First-principles data

| Crystal | Space group | System | Theory | Remark | Result | lab value |
|---|---|---|---|---|---|---|
| AsClO(100) slab | P2$_{1}$2$_{1}$2$_{1}$, #19 | - | r²SCAN+D4 | - | surface formation energy 0.1 J/m^2 | - |
| AsFS(013) slab | P2$_{1}$2$_{1}$2$_{1}$, #19 | - | r²SCAN+rVV10 | - | surface formation energy 0.3 J/m^2 | - |
| Al$_{3}$Mg$_{4}$O | R-3m, #166 | - | r2SCAN | - | elastic shear modulus 35 GPa; Young's modulus of elasticity 91 GPa | - |
| GdMoO$_{6}$Ti | Pmc2$_{1}$, #26 | - | derived from displacements and Berry phases for the dielectric response (r²SCAN+U) | - | mean infrared-active phonon frequency 48 cm^-1 | - |
| FeSi-type RuSi | P213 | - | perturbation theory (r²SCAN) | - | ε$_{inf}$ specified in the AMSET settings 34.2 | - |
| RuTcY | Amm2, #38 | - | r2SCAN | - | density 8.87 g/cc; formation energy ΔE$_{cp}$ relative to the most competing phases -14 meV per atom; cohesive energy of the solid 5.84 eV atom⁻¹; DOS(E$_{F}$) 0.71 per eV per atom | - |
| Bi2CdSnS5 | P3m1 | - | r2SCAN | - | cell volume per atom 25 Å3/atom | - |
| Rb3KLi2Fe2F12 | R3m | - | r2SCAN | - | compression modulus 46 GPa | - |
| 3R-S$_{2}$Ta | - | - | rev-vdW-DF2 | - | cell volume per atom 19 Å3/atom | S2Ta (Fmm2): volume = 35.06 Å³/atom (diffraction) |
| GeNNa(10-11) slab | P6$_{3}$mc, #186 | - | r2SCAN | may be polar | surface formation energy 1.0 J/m^2 | - |
| Cl$_{6}$Fe$_{4}$O$_{10}$PbSr$_{6}$ | P4/mmm, #123 | carriers: holes | HSE06 | or more, without spin-orbit coupling | largest eigenvalue of the HSE06 hole effective mass tensor 50 m_e | - |
| Be$_{4}$MgSTe$_{4}$ | R3m, #160 | - | r²SCAN+rVV10 | - | ΔE$_{f}$ -0.7 eV atom⁻¹ | - |
| NbS$_{4}$ | Cccm, #66 | spin-paired calculation | r²SCAN+rVV10 | - | ΔE$_{f}$ -0.7 eV atom⁻¹ | - |
| La$_{6}$O$_{12}$Po | R-3, #148 | - | r2SCAN | - | cell volume per atom 17 Å3/atom | - |
| Al$_{5}$Ga$_{2}$P$_{5}$S$_{3}$ | Cmc2$_{1}$, #36 | - | r²SCANh | - | theoretical band gap 3.0 eV | - |
| GeV | Pnma, #62 | - | r2SCAN | - | net spin moment 0.0 μB per atom | - |